{"compound": "manganese(II,III) oxide (Mn3O4)", "space_group": "I41/amd", "method": "optB88-vdW", "formation enthalpy [eV/atom]": -1.86, "measured": "formation enthalpy = -2.053 eV/atom (298 K)"}
{"compound": "CsCl-type TmCd", "space_group": "Pm-3m", "method": "optB88-vdW", "isotropic shear modulus [GPa]": 27.8, "polycrystalline Young's modulus E [GPa]": 73.0, "Poisson's ratio of a randomly oriented polycrystal": 0.313, "elastic stiffness c11 [GPa]": 83.0, "elastic stiffness c12 [GPa]": 56.1, "elastic stiffness c13 [GPa]": 56.1}
{"compound": "sphalerite-type cadmium selenide", "method": "optB88-vdW", "elastic stiffness c33 [GPa]": 57.5, "elastic stiffness c44 [GPa]": 20.2, "elastic stiffness c66 [GPa]": 20.2}
{"compound": "langasite-type STGS", "method": "HSE06+D3", "remark": "of the electrons alone, at long wavelengths", "refr. index": 1.77, "optical birefringence": 0.0517}
{"compound": "alpha-ThSi2-type lanthanum disilicide", "space_group": "I41/amd", "method": "HSEsol", "unit-cell parameter a [Å]": 4.362, "c lattice constant [Å]": 13.415, "measured": "a = 4.28 Å (ThSi2 type)"}
{"compound": "full-Heusler Ru2VSi", "method": "DFT-PBEsol", "formation enthalpy [eV/atom]": -0.59}
{"compound": "rock-salt SrSe", "space_group": "Fm-3m", "method": "DFT-HSE06", "remark": "of the electrons alone, at long wavelengths", "refr. index": 2.15, "optical birefringence": 0.000, "measured": "refractive index = 2.22 (at 589 nm)"}
{"compound": "orthorhombic perovskite terbium orthoferrite", "method": "DFT-PBEsol", "unit-cell parameter a [Å]": 5.616, "length of lattice vector b [Å]": 7.521, "c lattice constant [Å]": 5.225, "measured": "a = 5.602, b = 7.635, c = 5.326 Å (diffraction, on the paper's own axes)"}